Simulation summary

orthorhombic ordered AlP$_{0.25}$As$_{0.75}$ in Pmm2, No. 25
functional: LDA (VWN)
theoretical band gap: 1.2 eV

TaVO5 in Pm, at 6 GPa
functional: PBE
theoretical band gap: 0.9 eV

rhombohedral Cs$_{2}$In$_{2}$Br$_{3}$F$_{3}$ in R3m, No. 160, ε$_{biax}$ = +3.6% in the (0001) plane
functional: PBE0
theoretical band gap: 4.1 eV

InCuGa2O4 in P-6m2, -0.8% biaxial strain in the (10-10) plane
functional: PBEsol
theoretical band gap: 0.0 eV

chalcopyrite CdSnP2 in I-42d
functional: LDA
theoretical band gap: 0.5 eV
lab value: band gap 1.17 eV (chalcopyrite, direct, lowest interband transition A)

rhombohedral dialuminum trisulfide in R$\bar{3}$, No. 148
functional: PW91
theoretical band gap: 2.2 eV
lab value: Al2S3 (P61): band gap 4.1 eV

Ta3VSe10 in Cm, +1% biaxial strain in the (001) plane
functional: PBE
theoretical band gap: 0.0 eV

rhombohedral CuZnSTe in R3m, No. 160
functional: rSCAN
theoretical band gap: 0.0 eV

monoclinic Ti$_{3}$GeO$_{8}$ in Pm, No. 6, uniaxial strain ∥ [010]: -2%
functional: LDA
theoretical band gap: 2.9 eV

orthorhombic Ga$_{2}$AlNP$_{2}$ in Imm2, No. 44, pressure: 20 GPa
functional: HSE06@PBE
theoretical band gap: 1.4 eV

rhombohedral ordered Sn$_{0.25}$Si$_{0.75}$O$_{2}$ in R3m, No. 160, pressure: 1.5 GPa
functional: PBE
theoretical band gap: 3.1 eV

ordered SnS$_{0.5}$Se$_{0.5}$, sheet
functional: PBE
theoretical band gap: 1.0 eV

orthorhombic MoVSi$_{2}$ in Cmmm, No. 65
functional: PBEsol
theoretical band gap: 0.0 eV

tetragonal ordered AgCl$_{0.5}$I$_{0.5}$ in P4mm, No. 99
functional: GW (G₀W₀@PBEsol)
theoretical band gap: 2.2 eV

BN in Fm-3m
functional: vdW-DF-cx
theoretical band gap: 1.2 eV
lab value: BN (h-BN, P63/mmc): band gap 6.1 eV

orthorhombic HAlO$_{2}$ in Pmn2$_{1}$, No. 31, pressure: 5 GPa
functional: PBE
theoretical band gap: 6.0 eV

orthorhombic Mg$_{4}$HfTiSe$_{8}$ in P222$_{1}$, No. 17
functional: PBEsol+U
theoretical band gap: 0.9 eV

tetragonal titanium(IV) oxide in P4$_{2}$/mnm, No. 136, in the unit cell of SnO$_{2}$
functional: GW (G₀W₀@PBE)
theoretical band gap: 2.4 eV
lab value: unstrained TiO2 (anatase, I41/amd): band gap 3.2 eV

tetragonal HfGeSi$_{2}$O$_{8}$ in I$\bar{4}$m2, No. 119
functional: r2SCAN0
theoretical band gap: 4.0 eV

BiSbTe$_{3}$, sheet, +3% in-plane biaxial strain
functional: PBEsol
theoretical band gap: 0.5 eV

SrGeO3 in R32, at 5 GPa
functional: LDA
theoretical band gap: 1.3 eV
lab value: SrGeO3 (cubic perovskite, Pm-3m) at ambient pressure: band gap 2.7 eV

orthorhombic WMoN in Imma, No. 74
functional: r2SCAN
theoretical band gap: 0.0 eV

cubic strontium titanium trioxide, uniaxial strain ∥ [111]: +1.2%
functional: GW (G₀W₀@LDA)
theoretical band gap: 3.4 eV
lab value: unstrained SrTiO3 (Pm-3m): band gap 3.2 eV (powder, photoelectrochemical photocurrent spectrum)

tetragonal PbSrZrSnO$_{6}$ in P4/mmm, No. 123, pressure: 7.5 GPa
functional: HSE06@PBE
theoretical band gap: 4.2 eV

hexagonal WMoAs2I2 in P-6m2, using the WMoP2I2 cell parameters
functional: rev-vdW-DF2
theoretical band gap: 0.0 eV

orthorhombic Ga$_{5}$AlP$_{6}$ in C222, No. 21, +2.4% biaxial strain in (001), no Poisson relaxation
functional: HSE06@PBE
theoretical band gap: 2.1 eV

orthorhombic ordered Ge$_{0.125}$Si$_{0.875}$ in Amm2, No. 38, in the unit cell of SnSi$_{7}$
functional: PBEsol
theoretical band gap: 0.5 eV

monoclinic Li$_{5}$TaO$_{5}$ in C2/m, No. 12
functional: rSCAN
theoretical band gap: 4.3 eV

fluorite hafnium(IV) oxide
functional: HSE06@PBE
theoretical band gap: 5.5 eV
lab value: HfO2 (phase not stated): band gap 5.6 eV

trigonal Hg$_{3}$Zn$_{3}$SeTe$_{5}$ in P3m1, No. 156
functional: HSE06
theoretical band gap: 0.5 eV

rhombohedral ScY$_{3}$O$_{6}$ in R3, No. 146
functional: PBEsol0
theoretical band gap: 6.9 eV

monoclinic LiAu$_{7}$O$_{4}$ in C2/m, No. 12
functional: PBEsol
theoretical band gap: 0.4 eV